- YSc4N5 (I4/m): DFT-PBEsol volume 11.8 Å³/atom
- wurtzite lithium fluoride, (11-20) plane strained biaxially by -2%: DFT-PBEsol volume 9.8 Å³/atom [lab value: unstrained LiF (Fm-3m): volume = 8.17 Å³/atom (diffraction)]
- CoFe2Pt (P4/mmm): SevenNet-l3i5 (machine-learned potential) (remark: not the ground state) volume 12.5 Å³/atom
- karelianite (vanadium sesquioxide), ferromagnetic order: PBE+U (remark: doubtful: it relaxed to a cell whose proportions differ from the given one's by over 8%) volume 10.8 Å³/atom [lab value: V2O3 (R-3c): volume = 9.88 Å³/atom (diffraction)]
- AlTaO4 (I41/amd): DFT (r2SCAN) volume 10.6 Å³/atom [lab value: AlTaO4 (C2/m): volume = 11.73 Å³/atom (diffraction)]
- ordered Sc0.5Al0.5BN2 (P1), ordering with P1 symmetry, 67% of pairs unlike: DFT-PBEsol (remark: doubtful: the cells may differ in a second way, such as a distortion that only some of them made, so their differences needn't come from the stated change) volume 10.8 Å³/atom
- Nb3Mo3C4 (P4mm), at 5 GPa: DFT-PBEsol volume 11.8 Å³/atom
- HfGeO4 (P-421m), -1.2% biaxial strain in the (001) plane: revTPSS volume 10.9 Å³/atom [lab value: unstrained HfGeO4 (I41/a): volume = 10.34 Å³/atom (diffraction)]
- Ge2ZrTiO6 (R3m), -1.2% uniaxial strain along [0001]: SevenNet-0 (machine-learned potential) volume 13.7 Å³/atom
- ordered TlMg0.5Zn0.5H3 (Fm-3m), (110) plane strained biaxially by +2.4%: PET-MAD-S 1.6 (machine-learned potential) volume 12.7 Å³/atom
- o-lithium manganese(III) oxide, (010) plane strained biaxially by +0.5%: DFT-PBEsol volume 9.0 Å³/atom [lab value: unstrained LiMnO2 (Pmmn): volume = 9.17 Å³/atom (diffraction)]
- Ba3CoTa2O9 (barium cobalt tantalate) (C2/m): PBE+U volume 14.0 Å³/atom
- Co3AlB (Pm-3m): DFT-PBE volume 10.7 Å³/atom
- LaZrGa2Pb2 (Amm2): PET-OMat-S (machine-learned potential) volume 25.8 Å³/atom
- RbScO2 (P6_3/mmc), (0001) plane strained biaxially by -1.5%: DFT (r2SCAN) volume 14.3 Å³/atom [lab value: unstrained RbScO2 (P63/mmc): volume = 14.63 Å³/atom (diffraction)]
- Al6PAs3Sb2 (Pmm2): PET-MAD-S 1.6+D3(BJ) (machine-learned potential) volume 24.2 Å³/atom
- Si3Ge8C (Pm): PBE+D3 volume 20.6 Å³/atom
- kesterite Cu2ZnGeTe4, (001) plane strained biaxially by +0.8%: DFT (LDA) volume 26.4 Å³/atom
- Sr2CrPbO6 (Fm-3m): DFT-PBEsol volume 12.9 Å³/atom
- TiWMoAl (F-43m): PET-OMat-S (machine-learned potential) volume 15.7 Å³/atom
- Zr2TiN3 (P2/m): PET-OMat-S (machine-learned potential) volume 11.4 Å³/atom
- sidorenkite (Na3MnCPO7), -1% uniaxial deformation along [001]: DFT-PBEsol volume 11.9 Å³/atom [lab value: unstrained Na3MnCPO7 (P21/m): volume = 12.01 Å³/atom (300 K, diffraction)]
- MnCdO2 (P4/mmm): DFT-PBE (remark: not the ground state) volume 12.6 Å³/atom
- rock-salt InN (Fm-3m), at 10 GPa: SevenNet-0 (machine-learned potential) volume 12.4 Å³/atom [lab value: InN (P63mc) at ambient pressure: volume = 15.39 Å³/atom (diffraction)]
- InGa2As3 (P3m1): RPBE volume 26.5 Å³/atom
- Sc3GaN (Pm-3m): DFT-PBEsol volume 16.3 Å³/atom
- ZrSi2O6 (C2), +2% uniaxial deformation along [100]: WC volume 15.9 Å³/atom
- LiHTaNbO6 (R3): DFT-PBEsol volume 9.6 Å³/atom
- spinel magnesium thioaluminate: PET-MAD-S 1.6 (machine-learned potential) volume 18.9 Å³/atom [lab value: MgAl2S4 (Pnma): volume = 19.10 Å³/atom (diffraction)]
- Ru2Ni2CuAl5 (P2/m), +1.2% uniaxial strain along [001]: DFT-PBEsol volume 12.6 Å³/atom
- Hf2NiCu (Amm2), (010) plane strained biaxially by +1.6%: WC volume 16.1 Å³/atom
- MgSiO2I2 (Pmm2): PBE+D3(BJ) volume 19.0 Å³/atom